GaAlInB2N5 (Cm) ((001) biaxial strain, ε_∥ = -2.4%, ε_⊥ = 0) was studied in PBEsol, where its minimum optical phonon frequency ω_min at the Γ point (imaginary modes negative) equals 109.9 1/cm, its average ε_∞ equals 5.857 and its mean long-wavelength refractive index equals 2.420.
Within PBEsol, MoVIr2 (P4/mmm) is found to have a ⟨ρλ⟩ (orientational average) of 5.847 10⁻¹⁶ Ω m², a bulk resistivity × MFP, basal plane of 5.086 10⁻¹⁶ Ω m², a ρλ along the c-axis of 8.342 10⁻¹⁶ Ω m², a Poisson's ratio (Voigt–Reuss–Hill average) of 0.287, a longitudinal wave velocity of the polycrystalline aggregate of 5.800 km/s and a speed of sound (shear waves, polycrystal) of 3.171 km/s.
Within DD-RSH-CAM, Cs2SnBrCl3I2 (Fmm2) (+1% (100) biaxial strain) is found to have a calculated smallest valence-to-conduction band gap at the same k-point of 3.455 eV.
Within PET-OMAD-S (machine-learned potential), hexagonal WSi2 (P6222) (remark: without LO-TO splitting) is found to have a highest Γ-point phonon frequency of 409 1/cm. Experiment gives WSi2 (I4/mmm) a highest zone-centre phonon of 450 cm⁻¹ (film, Raman scattering).